{"compound": "Co2Zn2Ge", "space_group": "P-3m1", "method": "SevenNet-0 (machine-learned potential)", "bulk modulus [GPa]": 110}
{"compound": "La2ScSn2", "space_group": "Immm", "system": "at the lattice parameters of La2ScGe2", "method": "PBEsol", "electron-phonon coupling constant λ": 0.323, "electrons' mean free path at 300 K [nm]": 4.097}
{"compound": "CoAl3", "space_group": "Cmcm", "system": "at the lattice parameters of AgAl3", "method": "HSE06", "computed band gap [eV]": 0.00}
{"compound": "GeBi4Te7", "space_group": "P-3m1", "system": "-2.4% axial strain in the [11-20] direction", "method": "optB86b-vdW", "computed smallest direct gap [eV]": 0.402, "experiment": "unstrained GeBi4Te7 (layered, alternating Bi2Te3 quintuple and GeBi2Te4 septuple layers, PbBi4Te7 type, P-3m1): band gap = 0.17 eV (single crystal, 23 K, ARPES)"}